First-principles data

We ran DFT-PBEsol on Ta2FeIr2NiZn2 [P-4m2] and found that its lattice constant a is 4.012 Å, its lattice constant c is 6.836 Å, its density is 14.96 g/cm³ and its mean distance to the nearest neighbour is 2.618 Å.
When Ni4AuIn [C2/m] (at 5 GPa) is calculated with DFT-r2SCAN, the lattice constant a is 8.520 Å, the lattice constant b is 3.481 Å, the lattice constant c is 5.441 Å, the density is 11.86 g/cm³, the mean distance to the nearest neighbour is 2.534 Å and the shortest distance from Au to its first shell of neighbours is 2.607 Å.
We ran DFT-PBEsol on Sr2Cu2CoO2Se2 [I4/mmm] and found that its lattice constant a is 3.884 Å, its lattice constant c is 19.18 Å, its density is 6.327 g/cm³ and its mean distance to the nearest neighbour is 2.322 Å. Experimentally, it has a = 4.049, c = 18.357 Å (298 K, diffraction).
We ran DFT-r2SCAN on rock-salt zirconium nitride [Fm-3m] and found that its lattice constant a is 4.588 Å, its density is 7.238 g/cm³, its mean distance to the nearest neighbour is 2.294 Å, its shortest distance from Zr to its first shell of neighbours is 2.294 Å and its longest distance from Zr to its first shell of neighbours is 2.294 Å. Experiment gives it a = 4.585 Å (rocksalt, diffraction) and a density of 7290 kg/m³ (theoretical pore-free density).